First-principles data

| Formula | Space group | Theory | Remark | top zone-centre optical mode [cm⁻¹] | experiment |
|---|---|---|---|---|---|
| gallium(III) sulfide | R-3m | r2SCAN+rVV10 | has imaginary modes; without LO-TO splitting | 347 | Ga2S3 (Cc): highest zone-centre phonon = 407 cm⁻¹ (powder, Raman scattering) |
| Ce2Ac2O7 | Fd-3m | DFT (r2SCAN) | without LO-TO splitting | 623 | - |
| Ba3MgTaNbO9 | P3m1 | DFT (r2SCAN) | without LO-TO splitting | 802 | - |
| Ti3NbO8 | C2/m | r2SCAN+U | has imaginary modes; without LO-TO splitting | 811 | - |
| TiNbO4 | P21/c | r2SCAN+U | has imaginary modes; without LO-TO splitting | 819 | - |
| Cs3AlO3 | P21/c | DFT (r2SCAN) | without LO-TO splitting | 750 | - |
| BiInTe | Pnma | r2SCAN+rVV10 | without LO-TO splitting | 178 | - |
| CuCoSnS4 | Imma | DFT (r2SCAN) | without LO-TO splitting | 401 | - |